Calculated properties

IrBaP [P2_13] | r²SCAN | ΔEf -1.09 eV/atom
BeCd4O5 [Pca2_1] | r²SCAN | ΔEf -1.57 eV/atom
Ga3MnAc [Pm-3m] | SCAN | ΔEf -0.44 eV/atom
PtLa2Se [Cmcm] | r²SCAN | ΔEf -1.71 eV/atom
Sn5In3Li3 [P-43m] | HSEsol | ΔEf -0.22 eV/atom
SnCo8Fe7 [I4/mmm] | r²SCAN | ΔEf -0.17 eV/atom
CoRu3 [P-6m2] | r²SCAN | ΔEf 0.07 eV/atom
VPd2O6 [P4_2/mnm] | r²SCAN | ΔEf -1.21 eV/atom
TiZnN2 [P-4m2] | r²SCAN | ΔEf -1.04 eV/atom
Y2Sr3Sb4 [Pmc2_1] | r²SCAN | ΔEf -1.28 eV/atom
In2WN2 [P63/mmc] | r²SCAN | ΔEf -0.26 eV/atom
AlPO4 [P-43m] | r²SCAN | ΔEf -2.59 eV/atom [experiment: AlPO4 (phase not stated): formation enthalpy = -1733.8 kJ/mol (single crystal, 298 K)]
Ga5Mn2Nb [P4/mmm] | r²SCAN | ΔEf -0.25 eV/atom
InSi [P-3m1] | r²SCAN | ΔEf 0.21 eV/atom
Sc3NiO6 [R-3] | HSE06 | ΔEf -3.04 eV/atom
Hf3Tc4Zn [Im-3m] | r²SCAN | ΔEf -0.27 eV/atom
Ga3Te2 [P-3m1] | r2SCAN+rVV10 | ΔEf -0.27 eV/atom
InGa3O6 [Pbca] | r²SCAN | ΔEf -1.99 eV/atom
VAl2MnSe5 [P3m1] | r²SCAN | ΔEf -0.98 eV/atom
Zn3In2O4 [R-3m] | r²SCAN | ΔEf -1.42 eV/atom
CuFe [P4/mmm] | r²SCAN | ΔEf 0.13 eV/atom [experiment: CuFe (alloy, Fm-3m): formation enthalpy = 25.99 kJ/mol (DSC heat of decomposition into Fe and Cu)]
Zn6Cd15Ag23S9 [P-4m2] | r2SCAN+rVV10 | ΔEf -0.31 eV/atom
FeLa2Te4 [I4/mmm] | r2SCAN+rVV10 | ΔEf -1.32 eV/atom
TeO [P2_1] | r2SCAN+rVV10 | ΔEf -0.77 eV/atom
Ga2SrBaSe5 [Pca2_1] | r²SCAN | ΔEf -1.50 eV/atom
TiHf2N2 [C2/m] | r²SCAN | ΔEf -1.61 eV/atom
ScGaTe2Se [C2/m] | r2SCAN+rVV10 | ΔEf -1.05 eV/atom
BaYNiO4 [Pnma] | HSE06 | ΔEf -2.50 eV/atom
In2Ag5La [Cm] | r²SCAN | ΔEf -0.24 eV/atom
SrMo5O8 [P21/c] | r²SCAN | ΔEf -2.17 eV/atom
Zr5N6 [Cmcm] | r²SCAN | ΔEf -1.85 eV/atom
MnYSiO5 [C2/c] | r²SCAN | ΔEf -3.05 eV/atom